Computed values

When Ta5AlC6 in P-3m1 is calculated with PBEsol, the calculated density is 12.90 g/cc, the mean nearest-neighbour (NN) spacing is 2.204 Å, the unit-cell edge length a is 3.127 Å, the c lattice constant is 15.26 Å and the mean distance between the aluminum site and the 6 closest atoms is 2.182 Å.

When MgZnO2 in Ima2 is calculated with LDA, the calculated density is 4.219 g/cc, the mean nearest-neighbour (NN) spacing is 1.924 Å, the unit-cell edge length a is 6.454 Å, the unit cell dimension b is 7.703 Å and the c lattice constant is 7.708 Å.

We ran PBEsol on wurtzite indium monoantimonide and found that its calculated density is 5.736 g/cc, its mean nearest-neighbour (NN) spacing is 2.810 Å, its unit-cell edge length a is 4.580 Å, its c lattice constant is 7.538 Å and its mean distance between the antimony site and the 4 closest atoms is 2.812 Å. As measured, InSb (F-43m) has a density of 5.78 g/cm³ (300 K). As measured, InSb (P63mc) has a = 4.571, c = 7.522 Å (nanostructure, X-ray diffraction).

When Zr2W2S5Se3 in P3m1 is calculated with PBE+D3(BJ), the calculated density is 6.468 g/cc, the mean nearest-neighbour (NN) spacing is 2.526 Å, the unit-cell edge length a is 3.384 Å and the mean distance between the zirconium site and the 6 closest atoms is 2.534 Å.

When Cd2AsBr in P3m1 is calculated with PBE+D3(BJ), the calculated density is 5.095 g/cc, the mean nearest-neighbour (NN) spacing is 2.633 Å, the unit-cell edge length a is 4.466 Å, the c lattice constant is 21.49 Å and the average distance from the Cd site to the atoms in its nearest-neighbour shell is 2.636 Å.

We ran PBE on NiFe2Ir in P3m1 and found that its calculated density is 12.04 g/cc, its mean nearest-neighbour (NN) spacing is 2.561 Å, its unit-cell edge length a is 2.628 Å, its c lattice constant is 16.72 Å and its mean distance between the iron site and the 12 closest atoms is 2.611 Å.

We ran PBEsol on SnBi2NiO6 in R3 and found that its calculated density is 8.857 g/cc, its mean nearest-neighbour (NN) spacing is 2.104 Å, its unit-cell edge length a is 5.673 Å, its c lattice constant is 13.95 Å and its mean distance between the nickel site and the 6 closest atoms is 2.072 Å.

We ran PBE on AgCuBrI in R3m and found that its calculated density is 5.266 g/cc, its mean nearest-neighbour (NN) spacing is 2.600 Å, its unit-cell edge length a is 4.363 Å and its c lattice constant is 21.71 Å.

When TaSbO5 in P1 (P1 chemical order, 67% hetero-pairs) is calculated with PBEsol, the calculated density is 6.575 g/cc, the mean nearest-neighbour (NN) spacing is 1.931 Å, the unit-cell edge length a is 5.454 Å, the unit cell dimension b is 6.778 Å and the c lattice constant is 8.591 Å.

When YHg in Pm-3m is calculated with PBEsol, the calculated density is 9.755 g/cc, the mean nearest-neighbour (NN) spacing is 3.175 Å, the unit-cell edge length a is 3.666 Å and the mean distance between the mercury site and the 8 closest atoms is 3.175 Å. Measurements on it find a = 3.68 Å (diffraction).

We ran LDA on PbZnAg4La2 in R-3m and found that its calculated density is 9.482 g/cc, its mean nearest-neighbour (NN) spacing is 2.897 Å, its unit-cell edge length a is 4.964 Å, its c lattice constant is 24.18 Å and its mean distance between the lead site and the 2 closest atoms is 3.136 Å.

When Ti2PbBaO6 in Fm-3m is calculated with PBE, the calculated density is 6.991 g/cc, the mean nearest-neighbour (NN) spacing is 2.162 Å, the unit-cell edge length a is 7.987 Å and the mean distance between the barium site and the 12 closest atoms is 2.824 Å.

We ran PBEsol on zirconium disulphide (ZrS2) in P42/nmc and found that its calculated density is 4.296 g/cc, its mean nearest-neighbour (NN) spacing is 2.538 Å, its unit-cell edge length a is 4.368 Å, its c lattice constant is 6.295 Å and its shortest Zr–X distance (X any atom) is 2.538 Å. Experiment gives ZrS2 (C6 (CdI2 type), P-3m1) a density of 3.87 g/cm³ (298 K).

When CoPdMn in I4mm is calculated with PBE (remark: not the ground state), the calculated density is 9.002 g/cc, the mean nearest-neighbour (NN) spacing is 2.589 Å, the unit-cell edge length a is 2.729 Å, the c lattice constant is 10.91 Å and the mean distance between the manganese site and the 12 closest atoms is 2.684 Å.

When SnFe5N6 in C2/m is calculated with PBEsol, the calculated density is 7.422 g/cc, the mean nearest-neighbour (NN) spacing is 2.007 Å, the unit-cell edge length a is 5.138 Å, the unit cell dimension b is 8.770 Å, the c lattice constant is 5.045 Å and the angle between the a and c axes of the conventional cell is 108.4 °.

We ran PBEsol on Ba2SiVS6 in P-3m1 and found that its calculated density is 4.260 g/cc, its mean nearest-neighbour (NN) spacing is 2.512 Å, its unit-cell edge length a is 6.626 Å, its c lattice constant is 5.599 Å and its mean distance between the silicon site and the 6 closest atoms is 2.303 Å.

When CuPt-ordered GaInSb2 is calculated with PBEsol, the calculated density is 5.624 g/cc, the mean nearest-neighbour (NN) spacing is 2.694 Å, the unit-cell edge length a is 4.466 Å, the c lattice constant is 21.95 Å and the shortest Ga–X distance (X any atom) is 2.647 Å.

We ran r2SCAN on CuLiH2 in P4/mmm and found that its calculated density is 3.831 g/cc, its mean nearest-neighbour (NN) spacing is 1.810 Å, its unit-cell edge length a is 3.374 Å, its c lattice constant is 2.761 Å and its mean distance between the copper site and the 4 closest atoms is 1.687 Å.

We ran PBE on TiZrMg2O6 in P4/mmm and found that its calculated density is 3.748 g/cc, its mean nearest-neighbour (NN) spacing is 2.120 Å, its unit-cell edge length a is 5.603 Å, its c lattice constant is 4.004 Å and its mean distance between the magnesium site and the 12 closest atoms is 2.812 Å.

When VHf3O8 in Amm2 is calculated with LDA, the calculated density is 9.769 g/cc, the mean nearest-neighbour (NN) spacing is 1.991 Å, the unit-cell edge length a is 3.460 Å, the unit cell dimension b is 6.971 Å, the c lattice constant is 10.07 Å and the mean distance between the vanadium site and the 4 closest atoms is 1.938 Å.

We ran rVV10 on AsB3 in Cm and found that its calculated density is 3.428 g/cc, its mean nearest-neighbour (NN) spacing is 1.760 Å, its unit-cell edge length a is 8.404 Å, its unit cell dimension b is 3.035 Å, its angle between the a and c axes of the conventional cell is 105.7 ° and its mean distance between the boron site and the 3 closest atoms is 1.778 Å.

We ran PBEsol on InAl2P3 in P3m1 and found that its calculated density is 3.290 g/cc, its mean nearest-neighbour (NN) spacing is 2.390 Å, its unit-cell edge length a is 3.962 Å, its c lattice constant is 9.718 Å and its mean distance between the phosphorus site and the 4 closest atoms is 2.429 Å.

We ran PBE on thiospinel Ni2CoS4 ((100) plane strained biaxially by -2%) and found that its calculated density is 4.978 g/cc, its mean nearest-neighbour (NN) spacing is 2.163 Å, its min. Co–1NN distance is 2.119 Å, its distance from Co to its farthest first-shell neighbor is 2.129 Å and its εzz (z normal to the (100) plane) is 1.991 %.

When MoNbSSe3 in P3m1 is calculated with PBE+D3(BJ), the calculated density is 6.419 g/cc, the mean nearest-neighbour (NN) spacing is 2.515 Å, the unit-cell edge length a is 3.319 Å, the c lattice constant is 12.41 Å and the mean distance between the niobium site and the 6 closest atoms is 2.520 Å.